compound & space group & case & measured & theory & remark & result \\
\hline
In2MgHfSe4 & P-3m1 & - & - & PBEsol & - & density ρ 5.876 g/cm3; mean NN distance 2.653 angstrom; cell length a 3.647 angstrom; cell parameter along the c axis 18.36 angstrom; mean distance d_avg of the 2 nearest atoms from the In site 2.998 angstrom \\
NiTi2S2Se2 & Cm & - & - & GFN1-xTB (tight binding) & doubtful: it relaxed to a cell whose proportions differ from the given one's by over 8% & V/N 17.6 Å^3/atom \\
ZrSiO4 (zirconium silicate) & F-43m & on the lattice of TiSiO4 & - & PBE+U & - & theoretical Eg^dir 5.008 eV \\
Ba2TiSi2O8 & P4bm & - & a = 8.542, c = 5.22 Å (fresnoite, ceramic, 298 K, Rietveld powder XRD), density 4.446 g/cm³ (fresnoite, tetragonal, single crystal) & PBE & - & cell length a 8.622 angstrom; cell parameter along the c axis 5.313 angstrom; density ρ 4.261 g/cm3; mean NN distance 1.804 angstrom \\
Ag (silver) & R-3m & at 8 GPa & - & SCC-DFTB (tight binding) & - & electronic DOS in a window of about ±0.2 eV centered on the Fermi energy 0.333 states/eV per atom; mean carrier speed at the Fermi energy 11.15 10⁵ m/s \\
B2NAs & P-4m2 & - & - & LDA & - & Hill-averaged shear modulus GH 183.8 GPa; Young's modulus E in the Hill approximation 427.8 GPa; elastic stiffness constant C11 462.0 GPa; elastic stiffness constant C12 48.39 GPa; elastic stiffness constant C13 107.4 GPa; elastic stiffness constant C33 460.4 GPa \\
SnSi6C3 & Cm & - & - & PW91 & - & electronic DOS in a window of about ±0.2 eV centered on the Fermi energy 0.210 states/eV per atom \\
SrPbTiSnO6 & R3m & +0.75% uniaxial strain along [0001] & - & PET-MAD-S 1.6 (machine-learned potential) & - & V/N 12.8 Å^3/atom \\
Zn3CS & Pmmm & - & - & LDA & - & electronic DOS in a window of about ±0.2 eV centered on the Fermi energy 0.072 states/eV per atom \\
Mn2Al2PbGe & P4mm & - & - & LDA & - & net spin moment 0.51 μ_B/atom \\
Sb2S3 (antimony sulfide) & - & two-dimensional (2D) nanosheet, +1.6% uniaxial strain along a shortest lattice vector & - & PBE+D4 & - & ionization potential (IP) 5.76 eV \\
Li4TaCo3O8 & R-3m & - & - & PBEsol & - & largest local magnetic moment (spin contribution) 2.671 μB \\
Ga6AlSb2As5 & Cm & - & - & GFN1-xTB (tight binding) & - & Hill-averaged shear modulus GH 26.62 GPa; Young's modulus E in the Hill approximation 69.06 GPa; Poisson's ratio (Voigt–Reuss–Hill average) 0.297; Vickers hardness (empirical model) 4.020 GPa; aggregate compressional wave velocity VP 4.271 km/s; transverse acoustic velocity vT in polycrystalline form 2.295 km/s \\
FeNi5O6 & C2/m & +2% biaxial strain in the (001) plane & - & PBE & not the ground state & distance from iron to the furthest atom in its first coordination sphere 2.157 angstrom; out-of-plane strain ε⊥ for the (001) orientation -2.252 % \\
FeTaSe4 & P-6m2 & - & - & rev-vdW-DF2 & - & net spin moment 0.24 μ_B/atom \\
GeS (germanium monosulfide) & - & two-dimensional (2D) nanosheet, +1% biaxial strain in its plane & - & PBEsol & - & min. optical phonon freq. at Γ (imag. as negative) 84.13 cm⁻¹ \\
wurtzite AlAs & P63mc & - & AlAs (F-43m): volume 22.67 Å³/atom (diffraction) & r2SCAN & - & V/N 22.9 Å^3/atom \\
CaFe2P2 & I4/mmm & - & volume 14.84 Å³/atom (diffraction) & r2SCAN & - & V/N 14.4 Å^3/atom \\
Cd5HgS3Te3 & P3m1 & - & - & MS2 & - & V/N 29.9 Å^3/atom \\
SrPbTi2O6 & Pmm2 & at 4 GPa & - & PBE & doubtful & electron band mass 0.70 mₑ \\
GeSi5 & Pm & +3.6% shear strain between [010] and [001] & - & PBE & - & harmonic mean of the directional hole effective masses 0.198 mₑ \\
Al3As2Sb & P3m1 & - & - & PBE & doubtful: it includes the strain energy of another functional's geometry & formation enthalpy -0.34 eV/atom \\
WP (tungsten phosphide) & I41md & +3% uniaxial strain along [100], other dimensions held & - & PBE & - & electronic DOS in a window of about ±0.2 eV centered on the Fermi energy 0.536 states/eV per atom; mean carrier speed at the Fermi energy 4.763 10⁵ m/s \\
ordered Sn0.5Ge1.5SiN4 & Pm & - & - & LDA & - & theoretical band gap 2.29 eV \\
ordered Ga0.25Al0.75N & Cm & - & Ga0.25Al0.75N (alloy, wurtzite, P63mc): band gap 5.25 eV (film, 300 K, deep-UV photoluminescence) & LDA & - & theoretical Eg^dir 3.655 eV \\
GaAs (gallium arsenide) & F-43m & on the lattice of GaP & unstrained GaAs (F-43m): longitudinal speed of sound 5.09 km/s (298 K), transverse speed of sound 3.35 km/s (300 K); unstrained GaAs (cubic, F-43m): Debye temperature 344 K; unstrained GaAs (sphalerite, F-43m): Poisson's ratio 0.29 & PBE & - & Poisson's ratio (Voigt–Reuss–Hill average) 0.318; aggregate compressional wave velocity VP 5.376 km/s; transverse acoustic velocity vT in polycrystalline form 2.778 km/s; elastic Debye temperature θD 336.5 K \\
HfZrVN3 & Imm2 & +1% biaxial strain in the (001) plane & - & SevenNet-l3i5 (machine-learned potential) & - & V/N 11.2 Å^3/atom \\
ScSbSe2Te & R3m & -0.8% biaxial strain in the (0001) plane & - & PBE+D3(BJ) & - & strain energy 1.112 meV/atom; average in-plane stress (σxx + σyy)/2 (tensile > 0) -0.763 GPa \\
ZrV3Si4 & Pm & - & - & PET-MAD-S 1.6 (machine-learned potential) & - & V/N 14.1 Å^3/atom \\
MoSe2 (molybdenum diselenide) & - & two-dimensional (2D) nanosheet, +2.25% biaxial strain in its plane & - & HSE06@PBE & - & ionization potential (IP) 5.53 eV \\
hexagonal La2O3 & P-3m1 & -2% biaxial strain in the (0001) plane & unstrained La2O3 (P-3m1): electronic permittivity 4 (refractive index squared) & PBEsol & - & min. optical phonon freq. at Γ (imag. as negative) 103.7 cm⁻¹; mean electronic dielectric constant ε∞ 4.850 \\
AlGaHfMoO8 & Cm & +2.4% biaxial strain in the (010) plane & - & r2SCAN & - & V/N 12.6 Å^3/atom \\